monoclinic NdMnOTe2 [C2/m, no. 12]; PET-OMat-S (machine-learned potential); bulk modulus K 63 GPa
rhombohedral Al4C3 [R-3m, no. 166]; LC-ωPBE; theoretical band gap 7.3 eV [measured: band gap 2.3 eV (single crystal, optical absorption)]
orthorhombic TaCo [Cmcm, no. 63]; OFR2; average volume per atom 14 Å3/atom
tetragonal LaMn2GeSi [I4mm, no. 107]; PET-OMat-S (machine-learned potential) (remark: without LO-TO splitting); maximum zone-center phonon frequency (no LO-TO splitting) 363 cm-1
cubic Ti3Ru [Fm-3m, no. 225]; hybrid DFT (HSE06) (remark: doubtful: it includes the strain energy of another functional's geometry); total-energy difference E − E_Immm 37.70 meV per atom
monoclinic Ba3Sr3Ir3Al2Ga [Cm, no. 8]; hybrid DFT (HSE06); N(E) within ~0.4 eV of EF 0.655 states/eV per atom
YCo3B2 [P6/mmm]; DFT (r2SCAN); crystal density 7.455 g/cm3; average distance from each atom to its closest neighbor 2.203 Å; unit-cell parameter a 5.000 Å; c lattice constant 2.956 Å; Y-site bond length averaged over the 20 nearest neighbours 2.904 Å [measured: a = 5.033, c = 3.038 Å (diffraction)]
trigonal ordered Mo0.5W0.5S1.75Te0.25 [P3m1, no. 156], uniaxial [11-20] strain of +1.6%, laterally clamped; HSE06+D3; theoretical band gap 0.8 eV
orthorhombic TaNb2SiGe [Pmc21, no. 26]; DFT-PBEsol; N(E) within ~0.4 eV of EF 0.549 states/eV per atom
orthorhombic Ti2WSn [Cmcm, no. 63], +0.75% shear, axes [010] and [001]; DFT (r2SCAN); theoretical band gap 0.0 eV
orthorhombic Ta3C [Cmcm, no. 63]; PET-OMat-S (machine-learned potential); lowest optical phonon frequency at Γ (imaginary shown as negative) 80.94 cm-1
monoclinic InNbO4 [Cc, no. 9]; SevenNet-0 (machine-learned potential); average volume per atom 13 Å3/atom [measured: InNbO4 (P2/c): volume 11.96 Å³/atom (diffraction)]
C4O2Se4 [P21/c]; MACE-MPA-0+D3(BJ) (machine-learned potential) (remark: doubtful: it relaxed to a cell whose proportions differ from the given one's by over 8%); VRH shear modulus G 6.31 GPa; E_Hill 16.79 GPa; Poisson's ratio (Voigt–Reuss–Hill average) 0.331
tetragonal ordered CuCl0.5I0.25Br0.25 [I-4, no. 82]; DFT (LDA); average volume per atom 21 Å3/atom
orthorhombic TiAl2 [Pmmn, no. 59], (001) plane strained biaxially by +1.5%; DFT-PBEsol; average volume per atom 17 Å3/atom [measured: unstrained TiAl2 (Cmmm): volume 16.09 Å³/atom (diffraction)]
monoclinic NbMoW5 [Cm, no. 8]; MACE-MPA-0 (machine-learned potential); bulk modulus K 342 GPa
beta-As2Te3 [R-3m], +0.75% biaxial strain in the (0001) plane; HSE12; theoretical minimum vertical band gap 0.471 eV [measured: unstrained As2Te3 (C2/m): band gap 1.0 eV (298 K)]
monoclinic Sr2Sn3O8 [C2/m, no. 12]; evGW@r2SCAN; theoretical band gap 5.0 eV
MgHg2STe2 [Cm]; DFT (r2SCAN); average volume per atom 31 Å3/atom
monoclinic ScTaS4 [P2/m, no. 10]; r2SCAN+D3(BJ); VRH shear modulus G 28.75 GPa; E_Hill 69.42 GPa; Poisson's ratio (Voigt–Reuss–Hill average) 0.207
tetragonal Ti2TaMoCu2 [P4mm, no. 99]; DFT (r2SCAN); N(E) within ~0.2 eV of EF 0.742 states/eV per atom
rhombohedral graphite (C), at 4 GPa; rev-vdW-DF2; average volume per atom 8 Å3/atom [measured: C (R-3m) at ambient pressure: volume 8.74 Å³/atom (diffraction)]
monoclinic Pb2HgS2Te [Cm, no. 8]; DFT-PBEsol; Pb-site bond length averaged over the 4 nearest neighbours 2.974 Å
Y4HfRh5 [P4/mmm], +1.5% uniaxial strain along [001]; DFT (r2SCAN) (remark: doubtful); total energy per atom referenced to zero strain 2.188 meV per atom